DFT results

GGA-PBEsol gives hexagonal LiCaP in P-62m a calculated band gap of 1.28 eV.
DFT-LDA predicts that rhombohedral Ge4SSeTe2 in R-3m (P = 1.5 GPa) has an atomic volume of 22.6 Å^3/atom.
Experiment gives unstrained WS2 (P63/mmc) a volume of 17.68 Å³/atom (diffraction). rev-vdW-DF2 gives 2H-WS2 in P63/mmc (+2% uniaxial strain along [11-20]) an atomic volume of 18.2 Å^3/atom.
r²SCAN gives monoclinic LuInSi2O7 in C2 a ρ_calc of 5.642 g cm⁻³, a mean nearest-neighbor separation of 1.725 Å, an a of 6.706 Å, a length of lattice vector b of 8.725 Å, a cell parameter along the c axis of 4.712 Å and a lattice parameter β (conventional cell) of 102.1 °.
HSE06+D3 predicts that monoclinic PtSeSO8 in Cm has a mean bond length at the S site for 4-fold coordination of 1.483 Å and a mean bond length at the Se site for 4-fold coordination of 1.665 Å.
HSE06+D3(BJ) predicts that TaWV2S8 in Pmm2 has a net spin moment of 0.23 μB/atom.
GGA-PBEsol predicts that tetragonal Mg4PtCu in I422 (remark: without LO-TO splitting) has a highest Γ-point phonon frequency of 277 cm-1.
GGA-PBEsol predicts that M'-type YTaO4 ([010], [100] shear strain component = +1.5%) has a strain energy per atom of 0.620 meV per atom and a shearing stress (τ) of 1.095 GPa.
GGA-PBEsol predicts that tetragonal WRh2Al3 in P4/mmm has an atomic volume of 13.8 Å^3/atom.
PET-OMat-S (machine-learned potential) predicts that hexagonal AgTi4SnC2 in P-6m2 has a second-order elastic constant C44 of 46.94 GPa, a Poisson's ratio (Hill) of 0.279, a longitudinal sound speed in the polycrystalline material of 5.837 km s⁻¹, a polycrystalline transverse sound velocity of 3.231 km s⁻¹ and a Debye temperature derived from elastic moduli of 437.7 K.
r²SCAN gives orthorhombic Sr2CuSi in Amm2 an average DOS within approximately ±0.2 eV of the Fermi level of 0.555 states/eV per atom, a ⟨vF⟩ of 3.562 10⁵ m/s, a direction-averaged ωp of 2.882 eV and a directionally averaged resistivity–mean free path product of 24.43 10⁻¹⁶ Ω m².
r²SCAN gives rhombohedral Sc2MgSe4 in R3m a total (electronic + ionic) dielectric constant of 18.2.
GGA-PBEsol gives CsBiO2 in C2/c an atomic volume of 23.9 Å^3/atom.
r2SCAN+rVV10 gives tetragonal PtNi2Si3 in P4/mmm a calculated band gap of 0.00 eV.
PET-MAD-S 1.6 (machine-learned potential) predicts that triclinic SnGe3RuP4 in P1 has an atomic volume of 19.2 Å^3/atom.
HSE predicts that monoclinic CsRb2InBr3Cl in Pm has an electron band mass of 0.68 mₑ.